Simulation summary

Cs2SnGeBrCl5 (space group Pmmm) by DFT (PBEsol) → mean atomic volume 32 A^3/atom
CdZnSSe (space group R3m) by Stillinger-Weber (force field) → mean atomic volume 24 A^3/atom
BiSbSe₂Te (space group No. 12) by PBE+D3(BJ) → mean atomic volume 29 A^3/atom
ferroelectric LiNbO3 (space group R3c) by DFT (PBEsol) → mean atomic volume 11 A^3/atom [experiment: volume = 10.63 Å³/atom (293 K, diffraction)]
TiSnSe4 (space group C2/m) by PBE+D3(BJ) → mean atomic volume 23 A^3/atom
Mg₂ZnCd₃O₆ (space group No. 8) by DFT (PBEsol) → mean atomic volume 14 A^3/atom
Si₂GeN₄ (space group No. 74) by DFT (PBEsol) → mean atomic volume 9 A^3/atom
Al3In (space group I4/mmm) by PET-MAD-S 1.6 (machine-learned potential) → mean atomic volume 18 A^3/atom
RuCo (space group P2/m) by DFT (PBE) → mean atomic volume 12 A^3/atom
Ti2PtNiSi2 (space group Pmc21) by DFT (PBE) → mean atomic volume 14 A^3/atom
Si2GeC (space group P-4m2) by PET-MAD-S 1.6 (machine-learned potential) → mean atomic volume 15 A^3/atom
rutile iridium dioxide by DFT (PBE) → mean atomic volume 11 A^3/atom [experiment: volume = 10.68 Å³/atom (diffraction)]
Cs2ZrPAs (space group Immm) by PET-OMat-S (machine-learned potential) (remark: doubtful: it relaxed to a cell whose proportions differ from the given one's by over 8%) → mean atomic volume 37 A^3/atom
hafnium diselenide (space group No. 12) by PET-MAD-S 1.6+D3(BJ) (machine-learned potential) → mean atomic volume 25 A^3/atom
L12 LaPb₃ by MACE-MPA-0 (machine-learned potential) → mean atomic volume 30 A^3/atom [experiment: volume = 29.52 Å³/atom (diffraction)]
Ga₂AlN₃ (space group No. 156) by SevenNet-0+D3(BJ) (machine-learned potential) → mean atomic volume 11 A^3/atom
PtNiSi₂ (space group No. 26) by DFT (LDA) → mean atomic volume 13 A^3/atom
SrGeMoO₆ (space group No. 149) by PET-OMat-S (machine-learned potential) → mean atomic volume 14 A^3/atom
rocksalt hafnium monocarbide by DFT (PBE) → mean atomic volume 12 A^3/atom
K4NiPdAs4 (space group C2/m) by DFT (PBE) → mean atomic volume 28 A^3/atom
B1 rubidium chloride by DFT (r2SCAN) → mean atomic volume 36 A^3/atom [experiment: volume = 35.60 Å³/atom (diffraction)]
YIn2N3 (space group Cmcm) by DFT (r2SCAN) → mean atomic volume 16 A^3/atom
ordered Sn₀.₁₂₅Ge₀.₁₂₅Si₀.₇₅O₂ (space group No. 12) by SevenNet-l3i5 (machine-learned potential) → mean atomic volume 9 A^3/atom
Mg₂SnZn₃S₃Se₃ (space group No. 157) by DFT (PBE) → mean atomic volume 25 A^3/atom
AgReO4 (space group I41/a) by DFT (PBEsol) → mean atomic volume 13 A^3/atom [experiment: volume = 14.18 Å³/atom (297 K, diffraction)]
palladium by DFT (PBEsol) → mean atomic volume 15 A^3/atom [experiment: volume = 14.75 Å³/atom (diffraction)]
theta-aluminium oxide by PET-OMat-S (machine-learned potential) → mean atomic volume 10 A^3/atom [experiment: volume = 9.37 Å³/atom (diffraction)]
ordered Cd₀.₅Zn₀.₅S (space group No. 160) by MACE-MPA-0 (machine-learned potential) → mean atomic volume 23 A^3/atom
hcp copper by EAM (force field) → mean atomic volume 12 A^3/atom [experiment: Cu (Fm-3m): volume = 11.83 Å³/atom (diffraction)]
cubic strontium titanium oxide (space group No. 221) by rigid-ion Morse (force field) → mean atomic volume 12 A^3/atom [experiment: volume = 11.85 Å³/atom (diffraction)]
Cs3Cu2AuZr3N6 (space group C222) by DFT (PBEsol) → mean atomic volume 20 A^3/atom
Ta₆CN₂ (space group No. 149) by DFT (LDA) → mean atomic volume 13 A^3/atom